DFT results

## rhombohedral Au6Cu (space group R-3m)
PET-MAD-S 1.6 (machine-learned potential) results
shear modulus (VRH average): 23.82 GPa
polycrystalline Young's modulus (Hill): 67.11 GPa
elastic stiffness constant C11: 159.0 GPa
elastic stiffness constant C12: 109.0 GPa
elastic stiffness constant C13: 101.7 GPa
elastic stiffness constant C33: 160.6 GPa

## rhombohedral MgZnO2 (space group R-3m)
rSCAN results
calculated direct gap E_g,dir: 3.727 eV
observed: MgZnO2 (alloy, P63mc): band gap 4.5 eV (film)

## RuIr (space group P-6m2), (11-20) surface, 5.4 Å film
PBE results
work function: 4.78 eV

## Mo4SeS3Te4, neutral vacancy on the Mo sublattice (next to 3 S and 3 Te) in a sheet, cell size N_atoms = 36
HSE06 results
remark: doubtful
ionization potential: 5.81 eV

## ZrPtGe2 (space group Pmn21), (010) surface, 12.5 Å film
PBEsol results
mean density of states in a window of roughly ±0.2 eV centred on E_F: 0.522 states/eV per atom

## rhombohedral La2ScAlO6 (space group R-3)
LAK results
cell volume per atom: 12.4 Å³/atom

## HfTi2GeO8 (space group Pm)
PBEsol results
cell volume per atom: 17.0 Å³/atom

## rhombohedral Sc4InN5 (space group R-3m), neutral In antisite on the Sc site (site 2 of 2), 30-atom cell, chemical potentials of the pure elements
r2SCAN results
defect formation energy: 4.63 eV

## cubic VW (space group Pm-3m)
PBEsol results
mass density: 13.75 g/cm3
average nearest-neighbor distance ⟨d_NN⟩: 2.641 Å
average distance between V and its 8 nearest neighbours: 2.641 Å
average distance between W and its 8 nearest neighbours: 2.641 Å

## pyrite-type gold diantimonide, (001) surface plane, t_film = 6.7 Å
PBEsol results
average nearest-neighbor distance ⟨d_NN⟩: 2.711 Å
z_max − z_min of the slab's atomic positions: 4.917 Å
separation of the closest pair of atoms: 2.708 Å

## AuIn4 (space group C2/m)
PBEsol results
cell volume per atom: 23.8 Å³/atom

## orthorhombic Cd3SSeTe (space group Imm2)
PBE results
lattice parameter along the a axis: 4.431 Å
b: 4.432 Å
c: 18.65 Å
mass density: 5.223 g/cm3
average nearest-neighbor distance ⟨d_NN⟩: 2.673 Å
separation of the closest pair of atoms: 2.606 Å

## trigonal In3Ga3As5Sb (space group P3m1), neutral Sb antisite on the Ga site (site 1 of 3), 48-atom cell, chemical potentials of the pure elements
PET-OMat-S (machine-learned potential) results
defect formation energy: 1.44 eV

## HfSnS4 (space group C2/m)
PBE+D3(BJ) results
lattice parameter along the a axis: 13.12 Å
b: 3.624 Å
c: 6.359 Å
mass density: 5.286 g/cm3
average nearest-neighbor distance ⟨d_NN⟩: 2.549 Å
lattice parameter β (conventional cell): 117.8 °

## orthorhombic TiNbSi4 (space group Pmma), (100) surface plane, t_film = 5.4 Å
r2SCAN results
mean density of states in a window of roughly ±0.2 eV centred on E_F: 0.391 states/eV per atom

## Zr3WCo2Si3 (space group Amm2)
MACE-MPA-0 (machine-learned potential) results
bulk modulus: 191 GPa